Computed values

Q: What does PBE+D3(BJ) give for TiMo₂VTe₈ (space group Pm) (-3.6% (001) biaxial strain)?
A: The density of electronic states g(E) within roughly 0.4 eV on either side of the Fermi level is 0.527 states/eV per atom, the strain energy per atom is 27.19 meV atom⁻¹ and the average in-plane stress (σ_xx + σ_yy)/2 (tensile > 0) is -4.311 GPa.

Task: estimate the HSE06@PBE result for ordered Cd₀.₂₅Zn₀.₇₅S (space group P3m1) (constrained to the MgZn₃S₄ lattice).
Answer: calculated energy band gap 2.79 eV
When Cd0.25Zn0.75S (alloy, P63mc) is measured, the band gap is 3.2 eV (film, optical absorption).

Task: estimate the AM05 result for ordered PbZr₀.₅Ti₀.₅O₃ (space group P4mm) (-1% (001) biaxial strain).
Answer: hole conductivity effective mass (directional harmonic mean) 0.506 m₀

Task: estimate the DFT (PBE) result for ordered CdSe₀.₅Te₀.₅ (space group P3m1) (+2.25% (0001) biaxial strain, out-of-plane dimension fixed) (remark: without LO-TO splitting).
Answer: maximum zone-center phonon frequency (no LO-TO splitting) 155 cm⁻¹

Q: What does GFN1-xTB (tight binding) give for 2H-tungsten diselenide (-3.6% uniaxial strain parallel to [0001]) (remark: without LO-TO splitting)?
A: The maximum zone-center phonon frequency (no LO-TO splitting) is 314 cm⁻¹.
Experimentally, unstrained WSe2 (P63/mmc) has a highest zone-centre phonon of 310 cm⁻¹ (resonant Raman scattering).

Q: What does PET-OMat-S (machine-learned potential) give for Li₂Eu (space group Fd3̄m)?
A: The longitudinal sound velocity v_l (polycrystalline) is 2.689 km s⁻¹, the v_t (polycrystal) is 1.294 km s⁻¹ and the θ_D^el is 142.0 K.

Q: What does PBE+D3 give for CuAu-I-type GaAs₀.₅Sb₀.₅?
A: The calculated energy band gap is 0.00 eV.
Experimentally, GaAs0.5Sb0.5 (alloy, F-43m) has a band gap of 0.81 eV.

Q: What does DFT (PBEsol) give for ScBiO3 (space group Cc) (-3.6% biaxial strain in the (100) plane, other dimensions held)?
A: The strain energy per atom is 30.18 meV atom⁻¹ and the average in-plane stress (σ_xx + σ_yy)/2 (tensile > 0) is -10.39 GPa.